Simulation summary

Ga4Cl7 (R-3m), at 4 GPa; PET-OMat-S (machine-learned potential); volume 23.7 Å³ per atom
Cs2SnI6 (Fm-3m), -1% uniaxial strain along [001]; PBE+D3(BJ); volume 44.4 Å³ per atom; vs observed: unstrained Cs2SnI6 (Fm-3m): volume = 43.67 Å³/atom (293 K, diffraction)
rhombohedral Pb3HgMgTe5 (#160), at 6 GPa; revPBE; volume 29.8 Å³ per atom
orthorhombic Cd2ZnTe3 (#36), +2% biaxial strain in the (010) plane; PBE; volume 35.0 Å³ per atom
hexagonal Ni2In (#194); SevenNet-l3i5 (machine-learned potential); volume 14.0 Å³ per atom; vs observed: volume = 13.56 Å³/atom (diffraction)
stannite-type silver zinc tin sulfide; PBEsol; volume 22.2 Å³ per atom
monoclinic HfNb (#12); PBEsol; volume 19.6 Å³ per atom
Mn3Ni3AsP2 (P-6), -2.4% biaxial strain in the (0001) plane; SevenNet-0 (machine-learned potential); volume 11.6 Å³ per atom